Compound	measured	Method	Remark	V/N [Å³/atom]
hcp tantalum	Ta (P-421m): volume = 18.44 Å³/atom (295 K, diffraction)	EAM (force field)	doubtful: it relaxed to a cell whose proportions differ from the given one's by over 8%	17.7